CaCuBO3 [P21/m] was studied in HSE, where its calculated smallest valence-to-conduction band separation at the same k-point equals 2.91 eV.
TiCaN2 [P4/nmm] was studied in HSE, where its calculated smallest valence-to-conduction band separation at the same k-point equals 1.98 eV, its ρ equals 3.60 g/cm^3 and its energy relative to competing phases equals -102 meV per atom.
CaLiSb [Pnma] was studied in HSE06+D3, where its calculated smallest valence-to-conduction band separation at the same k-point equals 0.97 eV, its ρ equals 4.14 g/cm^3 and its energy relative to competing phases equals -117 meV per atom.
Within HSE, NaSbSe2 [C2/c] is found to have a calculated smallest valence-to-conduction band separation at the same k-point of 1.15 eV. When NaSbSe2 (Fm-3m) is measured, the band gap is 1.3 eV (298 K, approximate).
Within HSE, Li8TiS6 [P63cm] is found to have a calculated smallest valence-to-conduction band separation at the same k-point of 3.56 eV.
V2O5 [Cmcm] was studied in HSE, where its calculated smallest valence-to-conduction band separation at the same k-point equals 1.92 eV. As measured, V2O5 (Pmmn) has a smallest direct gap of 2.3 eV (powder, diffuse reflectance).
Within r²SCAN, CoSCl8 [I2_12_12_1] is found to have a calculated smallest valence-to-conduction band separation at the same k-point of 1.60 eV.
Within HSE, Al2SrAs2 [R-3m] is found to have a calculated smallest valence-to-conduction band separation at the same k-point of 1.26 eV.
Within HSE, Tl3AsSe3 [R3m] is found to have a calculated smallest valence-to-conduction band separation at the same k-point of 1.02 eV and a bandgap calculated with spin–orbit coupling (SOC) of 0.92 eV. Experiment gives it a band gap of 1.3 eV.
NaTaB2O6 [R-3] was studied in HSE, where its calculated smallest valence-to-conduction band separation at the same k-point equals 6.03 eV and its bandgap calculated with spin–orbit coupling (SOC) equals 5.65 eV.
Be2LiNaF6 [Pbca] was studied in HSE, where its calculated smallest valence-to-conduction band separation at the same k-point equals 10.10 eV.
ScOBr [P4/nmm] was studied in HSE, where its calculated smallest valence-to-conduction band separation at the same k-point equals 5.21 eV.
AgIn2Te3I [P1] was studied in HSE, where its calculated smallest valence-to-conduction band separation at the same k-point equals 1.64 eV and its bandgap calculated with spin–orbit coupling (SOC) equals 1.42 eV.
Within HSE, PbHg2Br3Cl3 [R3] is found to have a calculated smallest valence-to-conduction band separation at the same k-point of 2.25 eV.
SrNaSb [P6_3/mmc] was studied in r²SCAN, where its calculated smallest valence-to-conduction band separation at the same k-point equals 1.12 eV.
Within HSE, Ba3Br5F [Amm2] is found to have a calculated smallest valence-to-conduction band separation at the same k-point of 5.05 eV.
SnInCuSe4 [I-4] was studied in HSE, where its calculated smallest valence-to-conduction band separation at the same k-point equals 1.27 eV.
Hg2WO4 [P2/c] was studied in HSE, where its calculated smallest valence-to-conduction band separation at the same k-point equals 3.48 eV.
SrCl2O4 [Ccce] was studied in HSE, where its calculated smallest valence-to-conduction band separation at the same k-point equals 4.10 eV.
InZn2KTe4 [Ama2] was studied in r²SCAN, where its calculated smallest valence-to-conduction band separation at the same k-point equals 1.76 eV.
Within HSE, HNO3 [Cmc2_1] is found to have a calculated smallest valence-to-conduction band separation at the same k-point of 5.59 eV.
Within HSE, MgNaSb [Pnma] is found to have a calculated smallest valence-to-conduction band separation at the same k-point of 1.85 eV, a ρ of 3.56 g/cm^3 and an energy relative to competing phases of -114 meV per atom.
Within HSE06+D3, Sb7As5O18 [Pc] is found to have a calculated smallest valence-to-conduction band separation at the same k-point of 3.34 eV, a ρ of 5.24 g/cm^3 and an energy relative to competing phases of 31 meV per atom.
Within HSE, LiGeON [Pnma] is found to have a calculated smallest valence-to-conduction band separation at the same k-point of 4.74 eV.
In2Na3As3 [Pmmn] was studied in HSE, where its calculated smallest valence-to-conduction band separation at the same k-point equals 0.27 eV.
1T-HfS2 [P-3m1] was studied in HSE, where its calculated smallest valence-to-conduction band separation at the same k-point equals 2.81 eV.
Within HSE, Ga2SeS [P6_3mc] is found to have a calculated smallest valence-to-conduction band separation at the same k-point of 2.05 eV.
Within r²SCAN+D4, GaS [C2/m] is found to have a calculated smallest valence-to-conduction band separation at the same k-point of 2.58 eV. Experimentally, GaS (P63/mmc) has a smallest direct gap of 2.92 eV (modulated reflectance at room temperature).
Within HSE, NaGe2N3 [Cmc2_1] is found to have a calculated smallest valence-to-conduction band separation at the same k-point of 4.17 eV, a ρ of 4.79 g/cm^3 and an energy relative to competing phases of -143 meV per atom.
AlOsNaH6 [F-43m] was studied in r²SCAN+rVV10, where its calculated smallest valence-to-conduction band separation at the same k-point equals 0.63 eV.
Within r²SCAN+rVV10, CsPbF3 [Amm2] is found to have a calculated smallest valence-to-conduction band separation at the same k-point of 4.64 eV.
Within HSE, Sn3Li3AsP2 [P31m] is found to have a calculated smallest valence-to-conduction band separation at the same k-point of 0.76 eV.